Simulation summary

Compound & Space group & Case & Method & Result & observed \\
\hline
In₄AlP₅ (indium aluminum phosphide) & I-4m2 & - & GW (G₀W₀@r2SCAN) & calculated lowest direct bandgap 1.770 eV & Al0.2In0.8P (P63mc): band gap 1.8 eV (nanostructure, 300 K, broad cathodoluminescence peak assigned to the shell) \\
boron nitride & F-43m & -2.4% uniaxial strain along [001] & HSE06 & calculated lowest direct bandgap 10.34 eV & BN (hexagonal (h-BN), P63/mmc): smallest direct gap 6.4 eV (film, 300 K, photocurrent spectroscopy) \\
SrMgTe2 & R-3m & - & HSE06 & calculated lowest direct bandgap 2.783 eV; hole effective mass (harmonic mean over directions) 0.318 m_0 & - \\
Al₂Zr₂O₇ (aluminum zirconium oxide) & Fd-3m & - & HSE06 & calculated lowest direct bandgap 1.199 eV & - \\
Ba2 Br1 H2 I1 & P4mm & - & LDA & calculated lowest direct bandgap 2.409 eV & - \\
S1 Se3 Te1 Zn5 & Cm & - & r2SCAN0 & calculated lowest direct bandgap 2.959 eV & - \\
Hg₂V₂O₇ (mercury vanadium oxide) & C2/m & - & M08-SO & calculated lowest direct bandgap 6.544 eV & - \\
InGaAl2Sb4 & Amm2 & - & r2SCAN & calculated lowest direct bandgap 0.464 eV & - \\
Au2 Cd1 Ge1 S3 Se1 & Cm & - & HSE06 & calculated lowest direct bandgap 1.431 eV & - \\
Ba2 F1 In1 O3 & P4/nmm & +1% biaxial strain in the (001) plane & r2SCAN+rVV10 & calculated lowest direct bandgap 3.350 eV & - \\
B4P2AsSb & R3m & at 12 GPa & N12-SX & calculated lowest direct bandgap 2.695 eV & - \\
Ga5 P3 Sb2 & R3m & - & HISS & calculated lowest direct bandgap 0.748 eV; hole effective mass (harmonic mean over directions) 0.181 m_0 & - \\
Ga1 N4 P1 Zn2 & I-4 & - & TASK & calculated lowest direct bandgap 4.099 eV & - \\
wurtzite InAs & P63mc & +2% uniaxial strain along [11-20] & HSE06 & calculated lowest direct bandgap 0.342 eV; strain-induced change in total energy 2.759 meV per atom; uniaxial normal stress (compression negative) 1.573 GPa & InAs (wurtzite, P63mc): band gap 0.44 eV (nanostructure, 300 K, polarized photocurrent spectroscopy) \\
Al3 As3 Ga4 Sb4 & R3m & - & HSE06 & calculated lowest direct bandgap 0.327 eV; hole effective mass (harmonic mean over directions) 0.155 m_0 & - \\
Al3 N1 P2 & P6₃mc & at 2.5 GPa & HSEsol & calculated lowest direct bandgap 0.885 eV & - \\
Rb4Li2BiSb & Amm2 & +3% uniaxial strain along [001] & LDA & calculated lowest direct bandgap 0.548 eV & - \\
Al4 As1 Ga1 P4 & Imm2 & - & GW (G₀W₀@r2SCAN) & calculated lowest direct bandgap 2.524 eV & - \\
Cu2AlBS4 & I-4 & - & HSE06 & calculated lowest direct bandgap 3.023 eV & - \\
stannite Cu2ZnSiTe4 & I-42m & +2.4% biaxial strain in the (100) plane, other dimensions held & r2SCAN & calculated lowest direct bandgap 0.397 eV & unstrained Cu2ZnSiTe4 (tetragonal, I-42m): band gap 1.47 eV \\
SrCaO₂ (strontium calcium oxide) & I4₁/amd & -1.5% uniaxial strain along [110] & WC & calculated lowest direct bandgap 3.334 eV & - \\
BeZnSn2As4 & I-42m & - & HSE06 & calculated lowest direct bandgap 0.932 eV; hole effective mass (harmonic mean over directions) 0.137 m_0 & - \\
Cu3AsS4 & Pmn21 & +1% biaxial strain in the (100) plane & HSE12s & calculated lowest direct bandgap 1.655 eV; strain-induced change in total energy 1.503 meV per atom; mean in-plane normal stress in the tension-positive convention 1.280 GPa & unstrained Cu3AsS4 (Pmn21): smallest direct gap 1.44 eV (optical and photocurrent spectra) \\
Cd₃HgTe₄ (cadmium mercury telluride) & R3m & +1.5% uniaxial strain along [1-100] & B3PW91 & calculated lowest direct bandgap 1.086 eV & Cd0.75Hg0.25Te (alloy, F-43m): optical gap 1.15 eV (film, electrodeposited as x = 0.72, annealed at 300 C with Hg loss, optical absorption) \\
LaAgCdP₂ (lanthanum silver cadmium phosphide) & P3m1 & - & HSEsol & calculated lowest direct bandgap 1.448 eV & - \\
Hg2 Mg4 S3 Se3 & P3m1 & - & sX-LDA & calculated lowest direct bandgap 1.530 eV & - \\
As3 B4 Ga2 Sb3 & P3m1 & +1% biaxial strain in the (0001) plane & r2SCAN & calculated lowest direct bandgap 0.286 eV & - \\
silicon diselenide & Ibam & at 2 GPa & revPBE0 & calculated lowest direct bandgap 3.591 eV & - \\
Cs₃RbTe₂ (cesium rubidium telluride) & P-4m2 & at 0.5 GPa & r2SCAN+D3(BJ)-ATM & calculated lowest direct bandgap 2.284 eV & - \\
AgZnAlSe₃ (silver zinc aluminum selenide) & Cm & - & vdW-DF-cx & calculated lowest direct bandgap 0.617 eV & - \\
wurtzite CdO & P63mc & +1% uniaxial strain along [1-100] & PBE0 & calculated lowest direct bandgap 1.756 eV & unstrained CdO (Fm-3m): smallest direct gap 2.3 eV (approximate) \\
ZrPt₂O₆ (zirconium platinum oxide) & P-31m & - & r2SCAN & calculated lowest direct bandgap 1.906 eV & - \\